DFT results

[r2SCAN] monoclinic SrFeAl2 (#11): magnetic moment per atom = 0.00 μ_B/atom
[optB86b-vdW] B2 CoFe: magnetic moment per atom = 2.21 μ_B/atom [experiment: saturation moment per atom 2.42 μB (magnetization)]
[r2SCAN] hexagonal trimanganese silicide (#194), parallel spins: magnetic moment per atom = 2.39 μ_B/atom
[r2SCAN+rVV10] rhombohedral Co5Pd3 (#160), spin-polarized, FM: magnetic moment per atom = 1.35 μ_B/atom